Simulation summary

Task: estimate the TASK result for rhombohedral AgGaS$_2$ (space group R$\bar{3}$m) (+1.5% [11$\bar{2}$0]/[1$\bar{1}$00] shear strain).
Answer: calculated band-gap energy 1.78 eV
Measurements on unstrained AgGaS2 (I-42d) find a band gap of 2.64 eV (optical absorption edge).

Q: What does r²SCAN give for orthorhombic Hf$_2$Ir$_3$Ni$_3$ (space group Pmmm) (biaxially strained by +0.75% in the (010) plane)?
A: The density of states within about 0.2 eV of the Fermi energy is 0.819 states/eV per atom, the strain energy E$_s$ is 1.741 meV atom⁻¹ and the mean in-plane stress (negative in compression) is 2.685 GPa.

Task: estimate the PET-MAD-S 1.6 (machine-learned potential) result for rhombohedral HfZn$_3$Ga$_3$ (space group R$\bar{3}$m).
Answer: C$_{44}$ 36.85 GPa, Poisson's ratio (Voigt–Reuss–Hill average) 0.264, aggregate compressional wave velocity V$_P$ 4.337 km s⁻¹, speed of sound (shear waves, polycrystal) 2.457 km s⁻¹ and Debye temperature from elastic constants 311.4 K

Q: What does r²SCAN give for Ba2CaCu2Tl2O8 (space group I4/mmm) (+2.4% uniaxial strain along [100], other dimensions held)?
A: The density of states within about 0.4 eV of the Fermi energy is 0.137 states/eV per atom, the strain energy E$_s$ is 3.617 meV atom⁻¹ and the uniaxial normal stress (compression negative) is 3.680 GPa.

Q: What does GGA-PBEsol give for tetragonal Sr$_2$Pd$_3$CdBi$_4$ (space group P$\bar{4}$m2) (remark: without LO-TO splitting)?
A: The top zone-centre optical mode is 164 cm-1.

Task: estimate the GGA-PBEsol result for monoclinic Cu$_5$S (space group C2/m).
Answer: density of states within about 0.2 eV of the Fermi energy 0.334 states/eV per atom, arithmetic mean of the Voigt and Reuss shear moduli 32.55 GPa, VRH-averaged elastic modulus E 90.68 GPa, Poisson's ratio (Voigt–Reuss–Hill average) 0.393, aggregate compressional wave velocity V$_P$ 4.755 km s⁻¹ and speed of sound (shear waves, polycrystal) 1.997 km s⁻¹

Q: What does r2SCAN+D3(BJ)-ATM+SOC give for Ba3GeAlSn2 (space group Imm2)?
A: The volume is 34.5 A^3/atom.

Task: estimate the DD-r2SCANH result for orthorhombic PbZrO$_3$ (space group Amm2) (uniaxial strain ∥ [001]: -1.5%).
Answer: calculated band-gap energy 4.24 eV